Computed values

Task: estimate the r2SCAN meta-GGA result for the (100) surface of WRuNi2 [I4/mmm] (5.4 Å film).
Answer: electronic density of states near the Fermi level (within about 0.2 eV) 1.295 states/eV per atom

Task: estimate the HSE06 hybrid DFT result for the (100) Sn₂PbTe₃ surface [Immm] (film 6.7 angstroms in thickness) (remark: doubtful: it includes the strain energy of another functional's geometry).
Answer: surface energy γ 0.44 J m⁻²

Q: What does GGA-PBEsol give for a neutral Hf interstitial in Hf5Ga2C3 [P-1] (30-atom cell)?
A: The electronic density of states near the Fermi level (within about 0.4 eV) is 0.265 states/eV per atom.

Task: estimate the GGA-PBEsol result for the (101) Co₅Mn surface [P4/mmm] (film 11.9 angstroms in thickness) (remark: doubtful).
Answer: mean distance to the closest neighbouring atom 2.392 Å, slab thickness between the outermost nuclei 10.95 Å and shortest interatomic distance d_min 2.331 Å

Task: estimate the HISS result for the (110) HgCd₃O₄ surface [Pmn2₁] (film 9.6 angstroms in thickness).
Answer: calculated E_gap 2.11 eV

Q: What does vdW-DF2 give for Pd₁₃Si₂ [P1̄] (remark: doubtful: it includes the strain energy of another functional's geometry)?
A: The formation energy is -0.09 eV atom⁻¹.

Task: estimate the GGA-PBEsol result for WTa5Nb [Cm].
Answer: V/N 17.3 A^3/atom

Q: What does GGA-PBEsol give for a neutral Li monovacancy (site 2 of 3) in IrLi₅O₄ [C2/m] (30-site supercell) (remark: doubtful)?
A: The electronic density of states near the Fermi level (within about 0.4 eV) is 0.308 states/eV per atom, the spin polarisation near the Fermi level is -5.27 %, the total spin magnetic moment of the cell is 2.65 Bohr magnetons and the highest spin magnetic moment among all atomic sites is 1.420 Bohr magnetons.

Q: What does SevenNet-0 (machine-learned potential) give for the (010) surface of Ta2Nb3Ru [Cmmm] (20.4 Å film)?
A: The surface energy γ is 2.15 J m⁻².

Task: estimate the PET-OMat-S (machine-learned potential) result for the (001) MgCa₄ surface [I4/m] (film 10.0 angstroms in thickness).
Answer: surface energy γ 0.46 J m⁻²

Task: estimate the r2SCAN meta-GGA result for a neutral As monovacancy in SrAs [Immm] (32-site supercell) (remark: doubtful).
Answer: total spin magnetic moment of the cell 0.500 Bohr magnetons and highest spin magnetic moment among all atomic sites 0.066 Bohr magnetons

Task: estimate the GGA-PBEsol result for As substituting for S (5-fold site) in SrSnS3 [Cmcm] (1 in 18) (remark: doubtful: it relaxed to a cell whose proportions differ from the given one's by over 8%).
Answer: total spin magnetic moment of the cell 0.573 Bohr magnetons and highest spin magnetic moment among all atomic sites 0.224 Bohr magnetons

Task: estimate the r2SCAN+D3(BJ) result for Al₈YCa₃ [P3m1].
Answer: electronic density of states near the Fermi level (within about 0.4 eV) 0.484 states/eV per atom

Q: What does r2SCAN meta-GGA give for Cr substituting for Mn in Mn2Al5 [R-3m] (1 in 8)?
A: The electronic density of states near the Fermi level (within about 0.4 eV) is 0.485 states/eV per atom.

Q: What does GGA-PBEsol give for the (0001) Ga₈InZn₆ surface [R3̄] (film 9.4 angstroms in thickness)?
A: The surface energy γ is 0.60 J m⁻².

Q: What does HSE06 hybrid DFT give for Al on the Cd site in a sheet of CdI₂ (1 out of 12)?
A: The workfunction is 4.40 eV.

Task: estimate the MACE-MPA-0 (machine-learned potential) result for ScAu8Ga2 [P-1].
Answer: arithmetic mean of the Voigt and Reuss shear moduli 15.75 GPa, Young's modulus E in the Hill approximation 45.14 GPa, polycrystalline Poisson's ratio ν (Hill average) 0.433, vL (polycrystal) 3.005 km/s, shear sound speed (polycrystalline) 1.030 km/s and Debye temperature from elastic constants 133.3 K

Task: estimate the r2SCAN-L result for Se on the Te site (site 1 of 4) in MoTiTe₄ [P3̄m1] (1 out of 24).
Answer: electronic density of states near the Fermi level (within about 0.4 eV) 0.345 states/eV per atom

Q: What does SCAN+rVV10 give for AuAgTe [C2/m]?
A: The electronic density of states near the Fermi level (within about 0.2 eV) is 0.167 states/eV per atom.

Task: estimate the GGA-PBEsol result for a (010) thin film of Ga₆NiCo₅ (~12 Å thick ({110} of the parent cubic lattice), outermost Co replaced by Fe).
Answer: magnetization M 0.27 μB/atom

Q: What does OFR2 give for NbMoCuAl3 [P63mc] (remark: doubtful: it includes the strain energy of another functional's geometry)?
A: The excess enthalpy over a mechanical mixture of P63/mmc Nb₂CuAl₃ and P63/mmc Mo₂CuAl₃ is -17.25 meV/atom.

Task: estimate the HISS result for the (001) MgCaF₄ surface [C2/c] (film 7.8 angstroms in thickness).
Answer: valence band maximum below the vacuum level 9.91 eV

Q: What does r2SCAN meta-GGA give for Zn₂PdBa [Cmcm]?
A: The a-axis length is 4.210 Å, the b lattice parameter is 11.57 Å, the c lattice constant is 7.690 Å, the crystal density is 6.641 g/cm³, the mean distance to the closest neighbouring atom is 2.716 Å and the shortest interatomic distance d_min is 2.593 Å.

Task: estimate the HSE06 hybrid DFT result for Li on the Ag site in AgAu₃ [Cmmm] (1 out of 8).
Answer: energy of substitution -1.03 eV

Q: What does rMS-RPBEl give for a neutral Sc monovacancy (site 1 of 3) in Sc₅Sb₄Bi [Immm] (30-site supercell)?
A: The electronic density of states near the Fermi level (within about 0.4 eV) is 0.333 states/eV per atom.

Task: estimate the GGA-PBEsol result for Ga substituting for Ge (5-fold site) in LaCoGe3 [I4mm] (1 in 15).
Answer: electronic density of states near the Fermi level (within about 0.4 eV) 0.386 states/eV per atom

Task: estimate the OFR2 result for H on the O site (site 2 of 3) in beta-K2SO4-type Ba₂SiO₄ (1 out of 16) (remark: doubtful).
Answer: total spin magnetic moment of the cell 0.500 Bohr magnetons and highest spin magnetic moment among all atomic sites 0.019 Bohr magnetons

Q: What does GGA-PBEsol give for Lu substituting for Ca in scheelite-type CaMoO4 [I41/a] (1 in 8) (remark: doubtful: the moment doesn't fit the electron count, so bands are partly filled on this k-mesh)?
A: The total spin magnetic moment of the cell is 0.782 Bohr magnetons and the highest spin magnetic moment among all atomic sites is 0.143 Bohr magnetons.

Task: estimate the SevenNet-0 (machine-learned potential) result for a neutral Ba monovacancy (next to 2 Au and 10 Zn) in Zn₃AuBa₂ [Fmmm] (36-atom cell, μi = μi(pure element)).
Answer: formation energy 2.04 eV

Task: estimate the TASK result for Li₂KAs [R3̄m].
Answer: calculated lowest direct bandgap 2.489 eV

When SmOBr (P4/nmm) is measured, the volume is 20.50 Å³/atom (diffraction).
Task: estimate the GGA-PBEsol result for SmOBr [P4/nmm].
Answer: V/N 20.1 A^3/atom

Task: estimate the r2SCAN meta-GGA result for Re substituting for Ag in chalcopyrite AgAlS2 [I-42d] (1 in 8) (remark: doubtful: differences from other cells or methods may come from unequal k-meshes, smearings or other settings).
Answer: highest spin magnetic moment among all atomic sites 1.075 Bohr magnetons